K3NaZn2Sn2 [Pm], neutral K vacancy (site 3 of 3), 32-atom cell, from the pure elements by vdW-DF2 (remark: doubtful: it includes the strain energy of another functional's geometry) -> defect formation energy 0.8 eV
Ru2Cl5I [Amm2], neutral Ru vacancy, 32-atom cell, from the pure elements by PET-MAD-S 1.6 (machine-learned potential) (remark: doubtful: it includes the strain energy of another functional's geometry) -> defect formation energy 2.4 eV
monoclinic AgBi2Se3Cl [P21/m, monoclinic] by PBEsol -> volume 25 Å³/atom; vs lab value: volume 25.25 Å³/atom (diffraction)
rhombohedral Mg4Ta3TiN8 [R-3m, rhombohedral], neutral vacant Mg site (Va_Mg) (site 1 of 2), 32-atom cell by PBEsol -> density of states within about 0.4 eV of the Fermi level 0.237 states/eV per atom